Formula	Space group	Case	Functional	Remark	Result	experiment
ScCu2AlO4	P-3m1	-	r2SCAN+D3(BJ)-ATM	-	average volume per atom 11 Å³/atom	-
ScSI	R-3m, #166	-	PET-OMAD-S+D3(BJ) (machine-learned potential)	without LO-TO splitting	highest optical phonon frequency at Γ 329 1/cm	-
MgSi2	R-3m	-	HSE	-	average volume per atom 19 Å³/atom	-
intermetallic RhAl3	P6_3/mmc, #194	-	PBEsol+DMFT	-	highest long-lived on-site d-electron moment in the paramagnetic (PM) phase 0.000 μB; largest instantaneous d-shell moment m_inst 1.109 μB; effective mass enhancement 1.016	-
yttrium nickel silicide (YNiSi)	P4/nmm, #129	-	BEEF-vdW	-	calculated band-gap energy 0.0 eV	-
ZrTeS4	P2/m, #10	+1.8% shear deformation between [100] and [010]	PET-OMat-S+D3(BJ) (machine-learned potential)	without LO-TO splitting	highest optical phonon frequency at Γ 312 1/cm	-
Cu4SiP	R-3m, #166	-	HSE	-	calculated band-gap energy 0.0 eV	-
cadmium indium gallium telluride (CdInGaTe4)	I-4, #82	-	PET-OMat-S (machine-learned potential)	-	wavenumber of the lowest-lying optical phonon at the Brillouin zone centre (negative if imaginary) 46.22 1/cm	-
wurtzite AlSb	P63mc	+1.5% biaxial strain in the (0001) plane	DD-r2SCANH	-	calculated band-gap energy 1.5 eV	unstrained AlSb (zincblende, F-43m): band gap = 1.62 eV
YSeF	P-6m2	-	HSE	-	average volume per atom 18 Å³/atom	YSeF (Pnma): volume = 21.28 Å³/atom (diffraction)
ZrTiSnS6	P3m1	-	HSE06+D3(BJ)	-	wavenumber of the lowest-lying optical phonon at the Brillouin zone centre (negative if imaginary) 30.12 1/cm	-
intermetallic CrNb	Pm-3m, #221	lattice fixed to that of TiNb	DFT-LDA	-	total magnetic moment per atom 0.0 μB per atom	-